Computed values

chalcopyrite BeSiN2 (space group I-42d) by r²SCAN → calculated smallest direct gap 4.213 eV
layered hexagonal aluminium nitride, starting from the P63/mmc structure by SCAN → energy relative to the wurtzite structure 109.2 meV/atom
monoclinic Pb6MgZnSe8 (space group P2/m, no. 10) by GFN1-xTB (tight binding) (remark: without LO-TO splitting) → highest zone-center phonon 193 cm-1
Al3N2As (space group P3m1) by PET-MAD-S 1.6 (machine-learned potential) → volume 13.6 Å³/atom
LuY2Ni3Sb3 (space group P3m1), +2% uniaxial strain along [11-20], other dimensions held by PET-MAD-S 1.6+D3(BJ) (machine-learned potential) → energy relative to the unstrained cell 4.244 meV/atom, uniaxial stress, positive in tension 3.291 GPa
monoclinic CsCrF3 (space group C2/m, no. 12) by PBEsol → density 4.145 g/cm³, mean distance to the nearest neighbour 2.143 Å, lattice constant a 10.95 Å, lattice constant b 6.087 Å, lattice constant c 5.836 Å, β of the conventional cell 94.75 °
rhombohedral Pb3MgS4 (space group R-3m, no. 166) by PET-MAD-S 1.6 (machine-learned potential) → elastic constant C44 41.42 GPa
triclinic La5Os3CoO16 (space group P-1, no. 2) by r²SCAN → magnetic moment 0.00 μB/atom
orthorhombic ordered W0.5Mo0.5N (space group Imm2, no. 44), (010) in-plane biaxial strain of +0.8% by r²SCAN → calculated band gap 0.00 eV
KTaO3 (space group R3m) by PBE → density 6.796 g/cm³, mean distance to the nearest neighbour 2.148 Å, lattice constant a 5.700 Å, lattice constant c 6.984 Å, mean distance from the K site to its 6 nearest neighbours 2.837 Å [measured: KTaO3 (cubic perovskite, Pm-3m): density 7.012 g/cm³]
InGaPSb (space group Pm) by PBEsol → formation energy -0.13 eV/atom
hexagonal mercury(II) sulfide (space group P6_3mc, no. 186), (0001) in-plane biaxial strain of +2.25% by PET-MAD-S 1.6 (machine-learned potential) (remark: without LO-TO splitting) → highest zone-center phonon 265 cm-1 [measured: unstrained HgS (cinnabar, P3121): highest zone-centre phonon 347.6 cm⁻¹ (powder, Raman spectroscopy)]
Sr3HfZr2O9 (space group P4/mmm), +2% uniaxial strain along [001] by r²SCAN → lattice constant a 4.120 Å, lattice constant c 12.66 Å, density 5.933 g/cm³, mean distance to the nearest neighbour 2.238 Å, shortest distance from Hf to its first shell of neighbours 2.060 Å, longest distance from Hf to its first shell of neighbours 2.084 Å
KInCu2O4 (space group Amm2) by PBE+D3 → formation energy -0.82 eV/atom
BaSrTi2O6 (space group P4/mmm), +2.4% uniaxial strain along [100] by GW (G₀W₀@PBE) → calculated band gap 3.04 eV [measured: Ba0.5Sr0.5TiO3 (alloy, Pm-3m): optical gap 3.96 eV (film)]
tetragonal nickelous chloride (space group P4_2nm, no. 102) by LDA → density of states within about 0.4 eV of the Fermi level 0.687 states/eV per atom, largest spin moment on one atom 0.188 μB [measured: NiCl2 (R-3m): ordered moment 2.11 μB (for Ni)]
VWN2Se2 (space group P4/mmm), -1.5% biaxial strain in the (001) plane by r²SCAN+rVV10 → largest spin moment on one atom 1.457 μB
Na2NiBiF7 (space group Ima2) by PBE+U → magnetic moment 0.00 μB/atom
hexagonal CsRbMg2Cl6 (space group P-6m2, no. 187), (0001) biaxial strain, ε∥ = -3%, ε⊥ = 0 by PBE0@PBE → calculated smallest direct gap 7.253 eV
orthorhombic In6P5As (space group C222, no. 21) by PBE (remark: doubtful: the gap is so narrow that the bands may be inverted) → electron effective mass 0.02 m_e
orthorhombic CdIn (space group Pmmn, no. 59), (001) biaxial strain, ε∥ = -4.5%, ε⊥ = 0 by PBEsol → density of states within about 0.2 eV of the Fermi level 0.379 states/eV per atom, mean in-plane stress, positive in tension -6.752 GPa
monoclinic GaAl2AsSb2 (space group Cm, no. 8) by MACE-MPA-0 (machine-learned potential) → elastic Debye temperature 271.8 K
tetragonal GeZrO4 (space group P4/mmm, no. 123) by SevenNet-l3i5 (machine-learned potential) → formation energy -2.09 eV/atom
tetragonal SrCuNiAs2 (space group I-4m2, no. 119), (110) biaxial strain, ε∥ = +2.25%, ε⊥ = 0 by PBEsol → mean distance to the nearest neighbour 2.585 Å, shortest distance from Ni to its first shell of neighbours 2.419 Å, longest distance from Ni to its first shell of neighbours 2.419 Å